Crystal  Space group  Method  Result  experimental value
monoclinic LiLu₂CuTe₄  No. 11  r2SCAN+rVV10, averaged at 300 K  mean hole effective mass mh* 0.50 mₑ  -
PbThV2O8  I-4  r2SCAN, averaged at 300 K  mean hole effective mass mh* 1.58 mₑ  -
tetragonal AlAsO₄ (aluminium arsenate)  No. 109  PBE, averaged at 300 K  mean hole effective mass mh* 1.47 mₑ  -
Bi2Sn2S5  P-3m1  r2SCAN+rVV10, averaged at 300 K  mean hole effective mass mh* 0.57 mₑ  -
cubic CsInBr₃  No. 225  r2SCAN+rVV10, averaged at 300 K  mean hole effective mass mh* 0.51 mₑ  -
monoclinic ordered SrMg₁.₂Hg₀.₈P₂  No. 12  r2SCAN, averaged at 300 K  mean hole effective mass mh* 0.50 mₑ  -
3R-MoS2  R3m  a calculation of effective masses (r2SCAN on HSE06+D3's structure, without spin-orbit coupling)  mean hole effective mass mh* 0.65 mₑ; DOS effective mass of electrons mde 1.97 mₑ; lightest principal electron mass 0.48 mₑ; maximum directional electron effective mass 0.69 mₑ; CB to CB+1 separation ΔE at the CBM k-point 1.13 eV; DOS effective mass md* for holes 0.65 mₑ  MoS2 (2H, P63/mmc): hole mass 0.8 m_e (in the basal plane, 20 K, ARPES); MoS2 (P63/mmc): electron mass 0.85 m_e (approximate, electron-doped surface layer, density of order 1e13 cm-2, ARPES)
MgCN2  R-3m  r2SCAN, averaged at 300 K  mean hole effective mass mh* 1.593 mₑ  -